| formula | space group | case | theory | remark | calculated band gap Eg [eV] | expt. |
|---|---|---|---|---|---|---|
| NaMoO3F | C2/m | - | HSE06 | - | 4.88 | - |
| BiLiO₂ | Ibam, No. 72 | - | an optimally tuned hybrid with spin-orbit coupling | - | 3.70 | - |
| potassium metastannate | Cmc2₁, No. 36 | - | r2SCAN | - | 2.92 | - |
| zirconium(III) chloride | P-62m, No. 189 | - | r2SCAN+D4 | - | 0.50 | - |
| NbBiBa₂O₆ | R-3, No. 148 | - | HSE06 | - | 3.16 | NbBiBa2O6 (double perovskite, R-3): band gap 2.8 eV (film, 300 K, UV-vis-NIR absorption) |
| LiNbO3-type zinc tin trioxide | - | start: r²SCAN | GW (G0W0 from r2SCAN) | - | 3.56 | band gap 3.4 eV |
| Hf₂SmKO₆ | Pmn2₁, No. 31 | - | HSE06 | 4f levels left out | 5.93 | - |
| Os₄LaCaSi₄ | P4/mmm, No. 123 | - | r2SCAN+rVV10 | - | 0.00 | - |
| PbSb2O6-type CaSb2O6 | P-31m | - | HSE06 | - | 4.78 | band gap 3.6 eV (layered structure) |
| lanthanum oxytelluride | I4/mmm, No. 139 | - | G0W0 with spin-orbit coupling | - | 3.17 | - |
| monoclinic WCdSr₂O₆ | - | - | HSE06 | - | 4.69 | - |
| PdRaH₃ | I4/mmm, No. 139 | - | HSE06 | - | 0.61 | - |
| LiZnI7 | P1 | - | HSE06 | - | 2.15 | - |
| ZnCs₄P₂ | R-3m, No. 166 | - | r2SCAN+rVV10 | - | 1.14 | - |
| SnBi₂S₄ | R-3m, No. 166 | - | HSE06 | - | 1.13 | SnBi2S4 (hexagonal): band gap 0.54 eV |
| BiSbSe₃ | Pmn2₁, No. 31 | - | r2SCAN+D4 | - | 0.38 | - |
| K2Li2HfTe4 | C2/m | - | HSE06 | - | 1.07 | - |
| Bi2InPSe3 | P3m1 | - | r2SCAN+rVV10 | - | 0.91 | - |
| CrVO4-type indium orthophosphate | - | - | DD-r2SCANH with spin-orbit coupling | - | 6.48 | band gap 4.5 eV (orthorhombic) |
| Rb2PtI4 | P4/mmm | - | r2SCAN+rVV10 | - | 1.46 | - |
| defect chalcopyrite ZnGa2Se4 | I-4 | - | DD-r2SCANH with spin-orbit coupling | - | 2.77 | band gap 2.47 eV (powder, 295 K, diffuse reflectance) |
| AgKO | I4/mmm, No. 139 | - | an optimally tuned hybrid with spin-orbit coupling | - | 3.53 | - |
| Ta₃Ti₄Sc₃O₂₀ | Cmmm, No. 65 | - | r2SCAN | - | 2.68 | - |
| PtTcTi₂ | Fm-3m, No. 225 | - | r2SCAN | - | 0.00 | - |